DFT results

Task: estimate the DFT-PBEsol result for AgCr₂O₈Sc in I4̄m2.
Answer: elastic Debye temperature 380.4 K

Task: estimate the DFT-PBEsol result for AgAl₂CuSe₄ in I4̄2m (remark: doubtful).
Answer: mean electronic relative permittivity 8.267, mean lattice thermal conductivity at 300 K 2.546 W/(m K), lattice thermal conductivity across the c axis at 300 K 2.868 W/(m K), lattice thermal conductivity along the c axis at 300 K 1.902 W/(m K), mean lattice thermal conductivity at 300 K with a single isotope of each element 2.571 W/(m K) and long-wavelength refractive index (mean over directions) 2.875

Q: What does rVV10 give for HfS₃Se₇Sn₄ in P3m1?
A: The formation energy is -0.54 eV per atom.

Task: estimate the DFT-PBEsol result for HfSiZr in Ima2.
Answer: formation energy -0.82 eV per atom

Q: What does DFT (LDA) give for ZrCo3B in Pm-3m (on the lattice of ZrRh3B)?
A: The density of states within about 0.2 eV of the Fermi level is 0.374 states/eV per atom and the largest spin moment on one atom is 0.000 μB.

Task: estimate the DFT-PBEsol result for lead dioxide (PbO₂) in C2/m ([010] axis strained uniaxially by +1%).
Answer: lowest optical phonon at the zone centre (negative if imaginary) 73.07 cm⁻¹

Q: What does hybrid DFT (HSE06) give for AlBGa₂P₄ in P3m1 (+3% (101̄0) biaxial strain) (remark: without LO-TO splitting)?
A: The highest zone-center phonon frequency is 675 cm⁻¹.

Task: estimate the PBE0 result for ordered Mg₀.₂₅Zn₀.₇₅O in Cmmm ([100] axis strained uniaxially by -2.4%).
Answer: calculated smallest direct gap 3.905 eV
In the lab, Mg0.25Zn0.75O (alloy, wurtzite, P63mc) shows a band gap of 3.8 eV (film, 300 K, optical absorption).

Q: What does DFT-PBEsol give for ScNb2B6 in P6/mmm?
A: The resistivity at 300 K is 6.9 μΩ cm.

Task: estimate the HSE12 result for AgCuSe₄SiZn in I4̄ (+1% (100) biaxial strain, out-of-plane dimension fixed).
Answer: calculated band gap 1.75 eV

Task: estimate the PET-OMat-S (machine-learned potential) result for Ga2SiS in I-42d (remark: without LO-TO splitting).
Answer: highest zone-center phonon frequency 399 cm⁻¹

Task: estimate the PET-OMat-S (machine-learned potential) result for Sc2Zr2FeRuCo2 in I4mm.
Answer: volume 16.1 Å³ per atom

Task: estimate the DFT (r2SCAN) result for Ga₂SiTe in I4̄2d ([001] axis strained uniaxially by -1%) (remark: doubtful).
Answer: static dielectric constant 14.6

Task: estimate the DFT-PBEsol result for Ba₂CuMg in R3m.
Answer: bulk modulus 13 GPa

Task: estimate the hybrid DFT (HSE06) result for PbRaSe₂ in R3̄m.
Answer: calculated smallest direct gap 2.200 eV

Q: What does SevenNet-l3i5 (machine-learned potential) give for AlAs₂Ga₂P in I4̄m2 ([100] axis strained uniaxially by +2%)?
A: The volume is 22.8 Å³ per atom.

Task: estimate the PET-MAD-S 1.6 (machine-learned potential) result for As₂Sn₂TiZr in P4mm (remark: without LO-TO splitting).
Answer: highest zone-center phonon frequency 231 cm⁻¹

Q: What does DFT (r2SCAN) give for As₂NiSrTi in I4̄m2?
A: The formation energy is -1.02 eV per atom.

Q: What does revM11 give for ordered Mg₀.₅Zn₀.₅O in P4/nmm ([100] axis strained uniaxially by -1.5%)?
A: The calculated band gap is 9.86 eV.
Experiment gives Mg0.5Zn0.5O (alloy, P63mc) a band gap of 4.5 eV (film).

Task: estimate the SOGGA11 result for ordered Sn₀.₃₇₅Ge₀.₃₇₅Si₀.₂₅ in R3m.
Answer: density of states within about 0.2 eV of the Fermi level 0.256 states/eV per atom

Q: What does TASK give for As₂BaSrZn in Cmc2₁?
A: The calculated band gap is 1.45 eV.

Q: What does DFT-PBEsol give for Cs2Mg2PSb in P4mm?
A: The bulk modulus is 21 GPa.

Q: What does DFT (LDA) give for Mo₃NbSe₈ in P6̄m2 (remark: doubtful: it includes the strain energy of another functional's geometry)?
A: The formation energy is -0.76 eV per atom.

Q: What does DFT-PBEsol give for ordered ZnSe₀.₁₂₅Te₀.₈₇₅ in P3m1?
A: The volume is 27.2 Å³ per atom.

Q: What does DFT-PBEsol give for cubic Cl₃CsYb (remark: doubtful)?
A: The mean electronic relative permittivity is 2.916 and the long-wavelength refractive index (mean over directions) is 1.708.

Task: estimate the r2SCAN+rVV10 result for CaLiLuS₃ in C2/m.
Answer: mean electron effective mass 0.39 electron masses

Q: What does hybrid DFT (HSE06) give for YCo3NiSn in P2/m?
A: The density of states within about 0.4 eV of the Fermi level is 0.331 states/eV per atom, the spin polarisation near the Fermi level is -6.29 %, the highest zone-centre vibration of the computed cell is 280.6 cm⁻¹, the largest spin moment on one atom is 2.185 μB and the energy of mixing from YNi4Sn and YCo4Sn in the Cmmm structure is 2.019 meV/atom.

Q: What does DFT-PBEsol give for Br₄Cs₃Fr in Cmmm?
A: The volume is 47.3 Å³ per atom.

Q: What does rVV10 give for ordered Zr₀.₅Ti₀.₅Br₄ in P2 (remark: without LO-TO splitting)?
A: The highest zone-center phonon frequency is 323 cm⁻¹.

Q: What does DFT-PBEsol give for rocksalt lead selenide ([111] axis strained uniaxially by -2.4%)?
A: The volume is 28.2 Å³ per atom.
In experiments on unstrained PbSe (Fm-3m), the volume is 28.45 Å³/atom (120 K, diffraction).

Task: estimate the rVV10 result for GeS₂SnTe₂ in P3m1.
Answer: volume 26.8 Å³ per atom

Task: estimate the PET-OMat-S (machine-learned potential) result for As₂Hg in Fmmm.
Answer: volume 26.8 Å³ per atom